Calculated properties

sphalerite-type CdSe, (110) surface plane, d_slab = 11.0 Å by revPBE => calculated band-gap energy 1.28 eV [experiment: bulk CdSe (sphalerite, F-43m): band gap 1.7 eV (300 K, direct)]
Ti2AlC MAX phase [P63/mmc], (10-10) surface, 10.6 Å film by GGA-PBE => DOS within ~0.2 eV of E_F 0.710 states/eV per atom
Bi2Te3 [R-3m] by PET-MAD-S 1.6+D3(BJ) (machine-learned potential) => elastic modulus C44 18.88 GPa, Poisson's ratio ν_H in the Hill approximation 0.265 [experiment: C44 25 GPa (Brillouin scattering near the c axis)]
In5P2As3 [Imm2], neutral In vacancy (next to 4 As), 30-atom supercell, referenced to the pure elements by r2SCAN+rVV10 (remark: doubtful: it includes the strain energy of another functional's geometry) => formation energy 4.37 eV
In2Al4PAs5 [P3m1] by GGA-PBEsol => DOS within ~0.4 eV of E_F 0.320 states/eV per atom
MnTiI6 [R3], two-dimensional (2D) nanosheet, 2 monolayers by rev-vdW-DF2 => mean distance to the closest neighbouring atom 2.766 Å, distance between the outermost atomic planes 9.771 Å, average interlayer spacing 6.557 Å
Zn5S2Se2Te [R3m] by MACE-MPA-0 (machine-learned potential) => volume per atom 23.4 Å3/atom
SnPtSe4, two-dimensional (2D) nanosheet by GGA-PBE (remark: doubtful: the average over energy may be far from the value at the Fermi level itself, and can even change the other way) => DOS within ~0.4 eV of E_F 0.038 states/eV per atom
ferrite (Fe), neutral C interstitial defect, 32-atom supercell, referenced to the pure elements by PET-OMat-S (machine-learned potential) => formation energy 0.83 eV
rock-salt TiN [Fm-3m], (001) surface, 19.1 Å film by MEAM (force field) => surface energy σ 1.77 J/m²
RuWN2 [P3m1], (11-20) surface plane, d_slab = 7.1 Å by DFT-LDA => DOS within ~0.2 eV of E_F 0.570 states/eV per atom
TiSi3C4 [P3m1], (11-20) surface, 7.8 Å film by GGA-PBEsol => conduction band minimum below the vacuum level 4.16 eV
PbSnSTe [R3m] by SCAN (remark: doubtful: the gap is so narrow that the bands may be inverted) => hole eff. mass (directional harmonic avg.) 0.076 m0
TiSnO4 [Cmmm], (010) surface plane, d_slab = 6.7 Å by GGA-PBE => ionisation energy 7.48 eV
zinc-blende InP [F-43m] by HSE06@PBE => calculated band-gap energy 1.07 eV [experiment: band gap 1.29 eV (zincblende, 300 K)]
Al3V3C4O4 [Pm] by GGA-PBE => DOS within ~0.4 eV of E_F 0.307 states/eV per atom, spin polarization ratio near the Fermi energy 58.38 %, highest spin moment of any atom 0.927 μB
AgCu2Sn [Pmm2] by GGA-PBEsol => heat of formation 0.03 eV per atom
CaF2, (010) film, about 8 Å thick, with Br for the outermost F by PBE0@PBE => calculated smallest valence-to-conduction band gap at the same k-point 4.665 eV
CuPt-type InAlP2, (11-20) surface plane, d_slab = 8.0 Å by DFT-LDA (remark: doubtful: it includes the strain energy of another functional's geometry) => surface energy σ 0.87 J/m²
rocksalt TiC by GGA-PBEsol => lattice parameter along the a axis 4.293 Å, ρ_calc 5.026 g/cm^3, mean distance to the closest neighbouring atom 2.147 Å, mean Ti–neighbor distance (6 nearest neighbors) 2.147 Å [experiment: a = 4.319 Å (NaCl type), density 4.94 g/cm³ (cubic, single crystal, 298 K)]
Ga2PAs [P3m1] by GGA-PBE => calculated band-gap energy 0.94 eV [experiment: Ga2PAs (alloy, F-43m): band gap 2.0 eV (300 K)]
Hf3Co3Ge2Si [P-6] by GGA-PBEsol (remark: doubtful) => magnetic moment per atom 0.04 Bohr magnetons per atom
HfSSe [P3m1], neutral S vacancy, under +1.5% of biaxial strain in the (0001) plane, 27-atom cell, from the pure elements by PBE+D3(BJ) => formation energy 4.11 eV
TiSnSi8C10 [R3m] by PET-OMat-S+D3(BJ) (machine-learned potential) (remark: doubtful: the cell and its end members may not have kept one structure) => mixing enthalpy with respect to R3m SnSi4C5 and R3m TiSi4C5 2.718 meV/atom
TaNbN2 [Imm2], (100) surface plane, d_slab = 7.3 Å by WC => vacuum work function 3.90 eV
GaB4N3P2 [R3m] by GGA-PBEsol => lattice parameter along the a axis 2.961 Å, cell parameter along the c axis 36.72 Å
PbTi3 [P63/mmc], (0001) surface plane, d_slab = 9.4 Å by DFT-LDA => surface energy σ 1.64 J/m²
Hf4C3N [R-3m], P replacing C (site 2 of 2), 1/12 substitution by GGA-PBEsol => energy of substitution 1.00 eV
CuCrSe2 [R3m], (11-20) surface, 7.4 Å film by r²SCAN => DOS within ~0.2 eV of E_F 0.196 states/eV per atom, spin polarization ratio near the Fermi energy 100 %, highest spin moment of any atom 3.359 μB
Pt3Cd [Pm-3m], Pb replacing Cd, 1/8 substitution by GGA-PBEsol => energy of substitution 0.39 eV
CdZnS2 [P3m1], Bi substituting for S (next to 3 Cd and 1 Zn), 1 in 18 by mBJ => highest spin moment of any atom 0.492 μB
In3PSb2 [P3m1], (11-20) surface plane, d_slab = 8.9 Å by GGA-PBE => calculated smallest valence-to-conduction band gap at the same k-point 0.955 eV